Computed values

When Al3IrNi2Y3 [P-62m] is calculated with PET-OMat-S (machine-learned potential), the average volume per atom is 18.7 Å³ per atom. When Cd3S2SnTe2 [P3m1] (at 6 GPa) is calculated with LC-ωPBE+SOC, the calculated band gap is 4.23 eV. When Pb3S3SeSn [Pmmm] is calculated with r2SCAN, the average distance between Sn and its 6 nearest neighbours is 2.973 Å. When BGaNbTa [Cm] is calculated with PBEsol, the isotropic aggregate V_P is 5.673 km/s, the transverse acoustic velocity v_T in polycrystalline form is 3.301 km/s and the Debye temperature (elastic) is 444.6 K. We ran GAM on Nb3Fe2Pd [P4/mmm] (remark: doubtful) and found that its average volume per atom is 15.6 Å³ per atom. When Al3As2InN2 [P3m1] is calculated with PBEsol, the Debye temperature (elastic) is 372.8 K. We ran r2SCAN+rVV10 on AlGaN5Sc3 [I4mm] and found that its calculated E_g^dir is 0.726 eV. We ran HSE06 on Cu2LaNbTa [I-4m2] and found that its average volume per atom is 19.8 Å³ per atom. When As2Ba4Bi2InTl3 [Cm] is calculated with PBEsol, the average volume per atom is 35.6 Å³ per atom. We ran HSE06 on CaSn2Se3 [P-3m1] and found that its average volume per atom is 27.3 Å³ per atom. We ran HSE06 on RhRu [I41/amd] (remark: doubtful: it includes the strain energy of another functional's geometry) and found that its ΔE_f is 0.08 eV atom⁻¹. We ran HSE06 on C2Nb3P [P63/mmc] and found that its ΔE_f is -0.82 eV atom⁻¹. When B3N2P [I-4m2] (-1.6% uniaxial strain along [110]) is calculated with PBEsol on HSE06 bands+SOC, the orientation-averaged electron mobility at 300 K is 537.5 cm2/V·s, the electron mobility μ_e in the loading direction at T = 300 K is 215.8 cm2/V·s, the average electron mobility perpendicular to the stress at 300 K is 698.3 cm2/V·s, the 300 K hole mobility μ_p, avg. over crystal directions is 167.3 cm2/V·s and the μ_p (⊥ stress, avg., 300 K) is 156.1 cm2/V·s. When HfIrMgZn [F-43m] is calculated with SevenNet-0 (machine-learned potential) (remark: without LO-TO splitting), the highest optical phonon frequency at Γ is 228 cm^-1. When Au6HgPt3Zn2 [Cmm2] is calculated with PBEsol, the D(E) averaged from about 0.4 eV below to about 0.4 eV above E_F is 0.310 states/eV per atom, the Voigt–Reuss–Hill shear modulus is 34.98 GPa, the Young's modulus (Voigt–Reuss–Hill average) is 98.34 GPa, the highest Γ-point phonon frequency of the simulation cell is 181.2 cm^-1, the energy relative to the composition-weighted average of PtAu2Zn and PtAu2Hg in their P4mm forms is 17.18 meV per atom and the Poisson's ratio (Voigt–Reuss–Hill average) is 0.406. When gamma-GaSe (+1.5% shear strain between [11-20] and [1-100]) is calculated with HSE06+D3 (remark: without LO-TO splitting), the highest optical phonon frequency at Γ is 312 cm^-1. In experiments on unstrained GaSe (γ, R3m), the highest zone-centre phonon is 307.4 cm⁻¹ (single crystal, 298 K, A1 mode, Raman scattering). When Ge2Pt6S [P-62m] is calculated with MACE-MPA-0 (machine-learned potential) (remark: doubtful: it relaxed to a cell whose proportions differ from the given one's by over 8%), the frequency of the lowest Γ-point optical mode (negative values denote imaginary frequencies) is -46.15 cm^-1. We ran r2SCAN on CdMg2Se2Te4Zn3 [C2] and found that its low-frequency dielectric constant is 9.4. We ran r2SCAN-L on NiSc [Pm-3m] and found that its ΔE_f is -0.49 eV atom⁻¹. Experiment gives NiSc (Pm-3m) a formation enthalpy of -89.3 kJ/mol (give or take 0.024, by direct synthesis calorimetry). When Cu2InO4Sc [P2/m] is calculated with MS0, the average volume per atom is 13.4 Å³ per atom. We ran PBEsol on CoCuPd8 [Cmmm] (at 9 GPa) and found that its calculated band gap is 0.00 eV. We ran LAK on Si6Ti2V [C222] and found that its D(E) averaged from about 0.2 eV below to about 0.2 eV above E_F is 0.308 states/eV per atom. When FePdRhGe [F-43m] is calculated with LDA (VWN), the D(E) averaged from about 0.2 eV below to about 0.2 eV above E_F is 1.150 states/eV per atom, the average v_F is 2.321 10⁵ m/s, the spin polarization near E_F is -50.23 % and the maximum local spin moment is 2.836 μ_B. When BaI6Rb2Sr [R3] is calculated with PBEsol, the conduction-band effective mass is 0.33 m_e.